Calculated properties

trigonal YCu₂As₂ (No. 164) by OFR2 -> formation energy from the elements -0.7 eV atom⁻¹
rhombohedral InB₃As₂Sb₂ (No. 160) by LAK (remark: doubtful: it includes the strain energy of another functional's geometry) -> formation energy from the elements 0.3 eV atom⁻¹
orthorhombic NaAgS (No. 67) by GGA-PBEsol -> formation energy from the elements -0.6 eV atom⁻¹
orthorhombic Co₃Al₂B₂ (No. 65) by GGA-PBEsol -> formation energy from the elements -0.5 eV atom⁻¹
cubic Ca₃PbF₈ (No. 221) by rMS-RPBEl -> formation energy from the elements -3.3 eV atom⁻¹
Sr3MgN (Pm-3m) by r²SCAN -> formation energy from the elements -0.4 eV atom⁻¹
GeS2 (Fdd2) by GGA-PBEsol -> formation energy from the elements -0.3 eV atom⁻¹; vs experiment: GeS2 (P21/c): formation enthalpy -125 kJ/mol (at 298 K, by fluorine bomb calorimetry)
cubic Sc₃ZrO (No. 221) by HSE (remark: doubtful: it includes the strain energy of another functional's geometry) -> formation energy from the elements -1.1 eV atom⁻¹
CaPdO3 (Cmcm) by SevenNet-0+D3(BJ) (machine-learned potential) -> formation energy from the elements -1.6 eV atom⁻¹
VWS3Se (P3m1) by LDA -> formation energy from the elements -1.0 eV atom⁻¹
rhombohedral In₂Ga₃AsBi₄ (No. 160) by r²SCAN -> formation energy from the elements -0.1 eV atom⁻¹
KNa4CuO2Se (P4/mmm) by WC (remark: doubtful: it includes the strain energy of another functional's geometry) -> formation energy from the elements -1.1 eV atom⁻¹